First-principles data

Q: What does vdW-DF3-opt2 give for RbAg2SbS4 (P3221)?
A: The E$_{form}$ is -0.40 eV/atom.

Measurements on KClO4 (Pnma) find a volume of 14.80 Å³/atom (120 K, diffraction).
Task: estimate the r2SCAN+rVV10 result for orthorhombic potassium perchlorate.
Answer: volume per atom 14.3 Å³/atom

Experimentally, CaV2O6 (C2/m) has a static permittivity of 10.2 (monoclinic, ceramic, microwave frequency, 95.5% dense).
Q: What does HSE06+D3 give for calcium metavanadate (No. 12)?
A: The static ε$_r$ is 10.7.

In experiments on MgNb2O6 (Pbcn), the formation enthalpy is -2576 kJ/mol (powder, DSC heat of reaction of MgO with Nb2O5).
Q: What does PBE0 give for magnesium niobate (No. 60)?
A: The E$_{form}$ is -2.85 eV/atom.

Measurements on CsBi2 (Fd-3m) find a = 9.746 Å (C15).
Task: estimate the PBEsol result for Laves phase CsBi$_2$.
Answer: a-axis length 9.626 Å

Q: What does r2SCAN+D4 give for InNbO4 (P2/c)?
A: The effective isotropic shear modulus μ is 68.9 GPa, the aggregate Young's modulus is 184 GPa, the Poisson's ratio of a randomly oriented polycrystal is 0.333, the stiffness matrix element C11 is 272 GPa, the stiffness matrix element C12 is 154 GPa and the stiffness matrix element C13 is 156 GPa.

When CdIn2Te4 (I-4) is measured, a = 6.205, c = 12.41 Å (defect chalcopyrite, 298 K).
Task: estimate the revPBE+D3 result for defect chalcopyrite cadmium indium telluride.
Answer: a-axis length 6.201 Å and unit-cell edge length c 12.378 Å

Experimentally, TiC (Fm-3m) has a C44 of 180.9 GPa (single crystal, 298 K).
Task: estimate the PBE+D3 result for cubic titanium carbide.
Answer: stiffness matrix element C33 564 GPa, stiffness matrix element C44 175 GPa and stiffness matrix element C66 175 GPa

Task: estimate the PBEsol result for stannite-type copper cobalt tin sulfide (remark: in its own antiferromagnetic order).
Answer: magnetic moment per atom 0.00 μB/atom

Measurements on La2O2(SO4) (C2/c) find a Debye temperature of 360 K (powder, calorimetric, common value for Y, La, Eu compounds, ±50 K).
Q: What does PBE0 give for lanthanum oxysulfate (No. 15)?
A: The Debye temperature is 380 K.

Experimentally, LuPd (Pm-3m) has a = 3.422 Å (diffraction).
Q: What does AM05 give for CsCl-type LuPd (No. 221)?
A: The a-axis length is 3.396 Å.

Measurements on MgBr2 (P-3m1) find a = 3.815 Å (CdI2 type).
Q: What does PBE give for magnesium bromide (No. 164)?
A: The a-axis length is 3.882 Å and the unit-cell edge length c is 7.220 Å.

Experimentally, RbF (Fm-3m) has a static permittivity of 6.5 (NaCl structure, 300 K).
Task: estimate the r2SCAN result for rock-salt rubidium fluoride (No. 225).
Answer: static ε$_r$ 6.0

Experiment gives LaScO3 (Pnma) a = 5.794, b = 8.095, c = 5.678 Å (295 K, on the paper's own axes).
Q: What does PBEsol give for perovskite lanthanum scandate?
A: The a-axis length is 5.763 Å and the unit-cell edge length c is 5.638 Å.

In the lab, K2Se (Fm-3m) shows a cohesive energy of 2.7 eV per atom (heats of formation).
Task: estimate the r2SCAN result for antifluorite potassium selenide.
Answer: binding energy per atom relative to free atoms 2.71 eV/atom

Q: What does PBE give for CsCl-type cesium auride?
A: The E$_{form}$ is -0.33 eV/atom.